Computed values

As measured, unstrained Ta2O5 (Pmmm) has a volume of 12.73 Å³/atom (diffraction). Calculations on Ta2O5 in Pmmn (ε_biax = -0.5% in the (010) plane) with MACE-MPA-0+D3(BJ) (machine-learned potential) (remark: doubtful) yield a mean atomic volume of 14.0 Å3/atom. In experiments on unstrained BaCl2 (Fm-3m), the volume is 32.95 Å³/atom (diffraction). With DFT (LDA), we obtain for fluorite-type BaCl2 (under uniaxial strain of +1% in the [001] direction) a mean atomic volume of 30.8 Å3/atom. As measured, SnTe (Fm-3m) has a volume of 31.45 Å³/atom (diffraction). Calculations on cubic SnTe with PET-OMat-S (machine-learned potential) yield a mean atomic volume of 32.8 Å3/atom. With PET-OMat-S (machine-learned potential), we obtain for Cd2ZnSe2Te in Immm a mean atomic volume of 23.9 Å3/atom. Calculations on Sc2AgCuCl8 in P-4 with DFT (PBE) yield a mean atomic volume of 31.4 Å3/atom. With MACE-MPA-0 (machine-learned potential), we obtain for HfGeSi2O8 in Pm a mean atomic volume of 9.5 Å3/atom. In experiments on ScAg2In (Fm-3m), the volume is 18.97 Å³/atom (diffraction). With DFT (PBE), we obtain for ScAg2In in Fm-3m a mean atomic volume of 19.7 Å3/atom. Calculations on LuGa2AlO6 in Cm (ε_biax = +1.5% in the (001) plane) with DFT (PBE) yield a mean atomic volume of 11.9 Å3/atom. With r²SCAN+D3(BJ), we obtain for Pt4S3Se5 in P3m1 (ε_biax = +2.4% in the (0001) plane) a mean atomic volume of 20.0 Å3/atom. Calculations on AlB3N4 in Pmm2 (pressurized to 2 GPa) with GFN1-xTB (tight binding) yield a mean atomic volume of 10.2 Å3/atom. Measurements on Sc3CoC4 (Immm) find a volume of 11.11 Å³/atom (293 K, diffraction). Calculations on Sc3CoC4 in Immm with DFT (LDA) yield a mean atomic volume of 10.5 Å3/atom. Calculations on TaNbVN3 in P3m1 (pressurized to 8 GPa) with SevenNet-l3i5 (machine-learned potential) yield a mean atomic volume of 9.8 Å3/atom.